MoSe2, sheet, +1% uniaxial strain along a shortest lattice vector; GGA-PBEsol (remark: without LO-TO splitting); highest zone-center phonon 354 cm⁻¹
Al4As3Sb (P3m1); SevenNet-l3i5+D3(BJ) (machine-learned potential) (remark: without LO-TO splitting); highest zone-center phonon 368 cm⁻¹
wurtzite InAs (P63mc); r²SCAN (remark: without LO-TO splitting); highest zone-center phonon 212 cm⁻¹; vs measured: InAs (P63mc): highest zone-centre phonon 217.2 cm⁻¹ (nanostructure, 78 K, Raman scattering)
fluorite CeO2, strained +4.5% in shear between [110] and [001]; GGA-PBE (remark: without LO-TO splitting); highest zone-center phonon 419 cm⁻¹; vs measured: unstrained CeO2 (fluorite, Fm-3m): highest zone-centre phonon 465 cm⁻¹